DFT results

LaAgOS (space group P4/nmm, #129) / PBE / D_calc 6.43 g/cc / decomposition energy ΔEd (compound minus competing phases) 5 meV/atom / cohesive energy 5.23 eV per atom; vs experiment: density = 6.3 g/cm³ (directly measured, not from X-ray cell, measured density)
thorium cadmium nitride (Th3CdN) (space group Pm-3m, #221) / r²SCAN / D_calc 10.89 g/cc / cohesive energy 5.45 eV per atom / density of states at the Fermi level 0.931 per eV per atom
lanthanum magnesium ruthenium oxide (LaMg2RuO6) (space group C2/m, #12) / r2SCAN+rVV10 / max. atomic moment 1.60 Bohr magnetons / μ0M 0.00 T / lowest energy among non-FM spin configurations, referenced to FM -32 meV per magnetic atom
Bi2EuO4Cl (space group P4/mmm, #123) / r²SCAN / computed band-gap energy 0.76 eV
KScBr4 (space group P-1) / r²SCAN / volume per atom 33.3 Å^3/atom
Eu-Mg-Ga compound EuMgGa (space group Pnma, #62) / r²SCAN / D_calc 5.38 g/cc / decomposition energy ΔEd (compound minus competing phases) -26 meV/atom / cohesive energy 2.65 eV per atom / density of states at the Fermi level 0.84 per eV per atom
cobalt gold chloride (CoAuCl3) (space group R-3c, #167) / r²SCAN / D_calc 5.93 g/cc / decomposition energy ΔEd (compound minus competing phases) 167 meV/atom / cohesive energy 2.98 eV per atom
nickel manganese oxide (Ni2MnO3) (space group P-3m1, #164), double counting: following, kelvin: 600 / PBEsol+DMFT at 600 K / smaller of the magnetic-ion shares of the valence and conduction band edge states in DMFT, taken as 0 when no gap exists or a wide band sets it 0.0 %
scandium molybdenum osmium boride (ScMoOs2B2) (space group P-62m, #189) / r²SCAN / net magnetization 0.00 μ_B/atom
lanthanum copper gold silicide (LaCu2AuSi) (space group I4mm, #107) / r²SCAN / bulk modulus B0 108 GPa
potassium hexafluorotitanate(IV) (space group Fm-3m, #225) / r²SCAN / computed band-gap energy 5.62 eV
V2Rh3PtGe2 (space group P-4m2) / PBE / volume per atom 14.2 Å^3/atom
manganese rhodium arsenide (Mn2Rh3As) (space group P-3m1, #164) / r²SCAN / volume per atom 14.0 Å^3/atom
Zn3In2S6 (space group P3m1) / r2SCAN+rVV10 / volume per atom 21.1 Å^3/atom; vs experiment: volume = 22.29 Å³/atom (diffraction)
lithium calcium titanium oxide (Li2CaTiO4) (space group I-42m, #121) / r²SCAN / ΔHf -2.93 eV per atom
La2Au2Pb (space group P4/mbm) / PBE / volume per atom 27.7 Å^3/atom
holmium rhenium iridium boride (Ho2ReIrB4) (space group Pmn21, #31) / PBE / ΔHf -0.62 eV per atom
Zr-Pd compound ZrPd3 (space group Pm-3m, #221) / r²SCAN / D_calc 10.66 g/cc / decomposition energy ΔEd (compound minus competing phases) 27 meV/atom / cohesive energy 5.32 eV per atom / density of states at the Fermi level 0.25 per eV per atom
monoclinic germanium monophosphide (space group C2/m, #12) / r²SCAN / net magnetization 0.00 μ_B/atom
LiBaP (space group P63/mmc) / r2SCANh / net magnetization 0.00 μ_B/atom
LiTcO4 (space group Fd-3m) / r²SCAN / ΔHf -1.74 eV per atom
α-sodium metaaluminate / r²SCAN / r2SCAN electronic dielectric constant 2.78
Ba7Gd2O10 (space group R-3m) / HSE06 / net magnetization 0.00 μ_B/atom
HfSiS3 (space group P21/m, #11) / HSE06 / computed band-gap energy 0.00 eV
zirconium diphosphate (space group Pnnm, #58) / r²SCAN / ΔHf -2.84 eV per atom
manganese platinum fluoride (MnPtF6) (space group R-3, #148) / r²SCAN / computed minimum vertical gap between the valence and conduction bands 1.57 eV
palladium technetium chloride (PdTcCl6) (space group P-31c, #163) / r2SCAN+rVV10 / max. atomic moment 2.00 Bohr magnetons / μ0M 0.00 T
lutetium chromium oxide (Lu7Cr5O18) (space group P21/c, #14) / a learned potential, on a structure that the potential relaxed and DFT didn't / volume of the MLFF-optimized structure without DFT optimization 10.95 Å^3/atom / E_f (MLIP energy and geometry, not DFT-relaxed) -3.302 eV per atom / machine-learned force field energy above the hull of competing phases (MLFF-optimised geometry, not optimised by DFT) 37 meV/atom
Co4Pt (space group P-3m1) / r²SCAN / D_calc 12.03 g/cc / decomposition energy ΔEd (compound minus competing phases) 142 meV/atom / cohesive energy 4.87 eV per atom / density of states at the Fermi level 0.60 per eV per atom
magnesium aluminum selenide (MgAl2Se4) (space group P3m1, #156) / HSEsol / computed minimum vertical gap between the valence and conduction bands 0.90 eV / D_calc 4.13 g/cc / decomposition energy ΔEd (compound minus competing phases) 40 meV/atom
B4CN3 (space group P-43m) / r²SCAN / net magnetization 0.00 μ_B/atom
strontium iron silicide (SrFeSi) (space group P4/nmm, #129) / r²SCAN / max. atomic moment 2.68 Bohr magnetons / μ0M 0.00 T / magnitude of the spin polarisation of the Fermi-level density of states 0.0 % / lowest energy among non-FM spin configurations, referenced to FM -58 meV per magnetic atom